Simulation summary

Compound & Symmetry & Case & Functional & Remark & Result & measured \\
\hline
L10 NiPt & - & - & GGA-PBE & - & magnetization M 0.55 μB/atom & Ni0.5Pt0.5 (alloy, Fm-3m): saturation moment per atom 0.22 μB (average moment per atom) \\
CaIn2(11-20) surface & P6_3/mmc & 9.7 Å thick film & GGA-PBEsol & - & surface formation energy 0.88 J m-2 & - \\
α-quartz SiO2 & P3121 & - & PW91 & doubtful: it includes the strain energy of another functional's geometry & formation energy from the elements -2.82 eV/atom & formation enthalpy -911 kJ/mol (α quartz, 298.15 K) \\
ordered Sn0.5Ge0.25Si0.25(11-20) surface & R3m & 6.4 Å layer with hydrogen surface passivation & GGA-PBEsol & - & slab thickness between the outermost non-H nuclei 4.245 Å; closest contact distance among atoms other than hydrogen 2.390 Å & - \\